Calculated properties

Formula  Space group  System  measured  Functional  Remark  Result
ordered Hf0.5Zr1.5N2O  Amm2  -  -  r²SCAN  doubtful  electron effective mass 0.37 electron masses
Pd7Cu4In  P-1  neutral Pd vacancy (site 3 of 4), 24-atom cell, from the pure elements  -  r2SCAN+rVV10  -  formation energy 1.36 eV
HfTi3C2N2  Pmmm  neutral N vacancy (next to 2 Hf and 4 Ti), 32-atom cell, from the pure elements  -  r²SCAN  -  formation energy 3.22 eV
Hf5NbPd4Al6  Amm2  -  -  HSE06  doubtful: the cell and its end members may not have kept one structure  energy of mixing from Hf3Pd2Al3 and Nb3Pd2Al3 in the P-62m structure 5.708 meV/atom
Pd3Cu  P6_3/mmc  -  -  LDA  -  lowest optical phonon at the zone centre (negative if imaginary) 78.15 cm⁻¹
BaMg2As2  I4/mmm  neutral arsenic vacancy (V_As), 45 atoms/cell  -  r²SCAN  -  calculated widest gap near the Fermi level 0.872 eV; calculated gap between filled and empty levels 0.000 eV
La2PdIn2 (110)  C2/m  11.2-Å-thick slab  -  r²SCAN  -  density of states within about 0.2 eV of the Fermi level 0.778 states/eV per atom
ThNiSi  I4_1md  -  a = 4.07, c = 14.09 Å (polycrystal)  r²SCAN  -  lattice constant a 4.085 Å; lattice constant c 13.95 Å; density 9.095 g/cm³; mean distance to the nearest neighbour 2.562 Å; shortest distance between two atoms 2.329 Å
CaNiSiGe2  I4mm  -  -  vdW-DF-cx  -  density of states within about 0.2 eV of the Fermi level 0.326 states/eV per atom
ordered SnPtS0.5Se3.5  Cm  nanosheet, 1 monolayer  -  TASK  -  hole mass (harmonic mean over directions) 0.452 m_e
Cr2CoGaO6  R3  cadmium substitutional on cobalt (Cd_Co), site fraction 1/4  -  r²SCAN  -  mean distance from the doped site to its 6 nearest neighbours 2.245 Å
Ag8As  I4/mmm  -  -  r²SCAN  -  volume 17.5 Å³ per atom